Computed values

Crystal & Symmetry & Method & Formation energy from the elements [eV per atom] & experiment \\
\hline
ThRhSi3 & I4mm & DFT (r2SCAN) & -0.83 & - \\
barium indium bismuth telluride (Ba3In9BiTe2) & I4/mmm & r2SCAN+rVV10 & -0.69 & - \\
HCl (hydrogen chloride) & R-3c & r2SCAN+D4 & -0.60 & - \\
Hf3N2S & P63/mmc & r2SCAN+rVV10 & -1.88 & - \\
In3AsSe3 & P3m1 & HSE06+D3 & -0.51 & - \\
intermetallic SrCaCu2 & P-6m2 & r2SCAN+rVV10 & -0.06 & - \\
intermetallic LiSrBi & P-6m2 & hybrid DFT (HSE06) & -0.87 & - \\
hafnium platinum germanide (HfPtGe) & Pnma & r2SCAN+D4 & -0.96 & - \\
intermetallic TiCu4 & I4/m & DFT (r2SCAN) & -0.08 & TiCu4 (Pnma): formation enthalpy -27.65 kJ/mol (calorimetry) \\
mercury aluminum telluride (HgAl2Te4) & P-42m & r2SCAN+rVV10 & -0.44 & - \\
intermetallic NaBaAg & P-6m2 & DFT (r2SCAN) & -0.07 & - \\
CsCl-type LuCu & - & DFT (r2SCAN) & -0.28 & - \\
strontium magnesium arsenide (SrMg2As2) & P-3m1 & hybrid DFT (HSE06) & -1.09 & - \\
Lu2IrH3I2 & P3m1 & DFT (PBE) & -0.76 & - \\
Fe2N & P63/mmc & DFT (r2SCAN) & 0.01 & Fe2N (phase not stated): formation enthalpy -3.762 kJ/mol (298 K) \\
scandium rhodium germanide (ScRhGe) & P-62m & DFT (r2SCAN) & -1.06 & - \\